Simulation summary

Cs3K2AgSb2 [R-3m], -3.6% isotropic strain within the (10-10) plane
functional: HSE06
calculated VBM–CBM gap: 1.70 eV

C4H5N2O3P [P2_1/c], external pressure of 1 GPa
functional: LDA
calculated VBM–CBM gap: 2.17 eV

Mo7Rh6 [R-3m]
functional: PBEsol
calculated VBM–CBM gap: 0.00 eV

MgZrAu [P-62m]
functional: HSE06
calculated VBM–CBM gap: 0.00 eV

GaBN2 [P-6m2], external pressure of 4 GPa
functional: GW (G₀W₀@r²SCAN)
calculated VBM–CBM gap: 2.29 eV

CaMgTi4O10 [Amm2], -1% axial strain in the [001] direction
functional: DD-r²SCANH
calculated VBM–CBM gap: 6.11 eV

C22H18N4O6S2 [P2_1/c], +1.5% axial strain in the [100] direction
functional: rMGGAC
calculated VBM–CBM gap: 1.76 eV

Sc2PSbO8 [Cmmm]
functional: r²SCAN+rVV10
calculated VBM–CBM gap: 1.72 eV

BaSrZr2O6 [Pmma], Pmma site ordering, fraction of unlike pairs = 33%
functional: HSE06@PBE
calculated VBM–CBM gap: 5.29 eV

Sr2ScO3F [P4/nmm]
functional: GW (G₀W₀@r²SCAN)
calculated VBM–CBM gap: 5.27 eV
measured: Sr2ScO3F (K2MgF4-type layered perovskite, I4/mmm): band gap 5.38 eV (powder, diffuse reflectance spectroscopy)

gallium dibromide [C2/m], external pressure of 6 GPa
functional: LAK
calculated VBM–CBM gap: 3.23 eV

GaAl5P6 [P31m]
functional: HSE06@PBE
calculated VBM–CBM gap: 2.47 eV

W3Al [P4/mmm]
functional: r2SCAN
calculated VBM–CBM gap: 0.00 eV

Pb3SrTa2O9 [P-3m1]
functional: MS0
calculated VBM–CBM gap: 2.89 eV

KMnF2Cl2 [P4/mmm]
functional: HSE06
calculated VBM–CBM gap: 0.00 eV

Au3Ni4In2 [C2/m], +2% isotropic strain within the (001) plane
functional: HSE03+SOC
calculated VBM–CBM gap: 0.00 eV